Measurements on AlSb (F-43m) find a volume of 28.86 Å³/atom (diffraction).
Q: What does WC give for cubic AlSb (Pa-3, #205)?
A: The mean atomic volume is 26.9 A^3/atom.

Q: What does rSCAN give for CdGa2O4 (P-42m)?
A: The mean atomic volume is 14.1 A^3/atom.

As measured, CaAuP (P63/mmc) has a volume of 20.47 Å³/atom (diffraction).
Task: estimate the MACE-MPA-0 (machine-learned potential) result for hexagonal CaAuP (P6_3/mmc, #194).
Answer: mean atomic volume 20.9 A^3/atom

Task: estimate the EAM (force field) result for W2Co3Ag3 (Amm2) (at 7.5 GPa) (remark: doubtful: it relaxed to a cell whose proportions differ from the given one's by over 8%).
Answer: mean atomic volume 14.0 A^3/atom

Task: estimate the r²SCAN result for VZrCN (R3m).
Answer: mean atomic volume 10.7 A^3/atom

Task: estimate the LDA result for tetragonal Zn2InP2 (I4/mmm, #139).
Answer: mean atomic volume 18.4 A^3/atom

Q: What does GFN1-xTB (tight binding) give for trigonal Sn9Si7 (P3m1, #156) ((0001) biaxial strain, ε = -0.75%)?
A: The mean atomic volume is 27.9 A^3/atom.

Task: estimate the GGA-PBEsol result for orthorhombic In3Al2Sb2As3 (Imm2, #44) ((010) biaxial strain, ε = +1%).
Answer: mean atomic volume 28.8 A^3/atom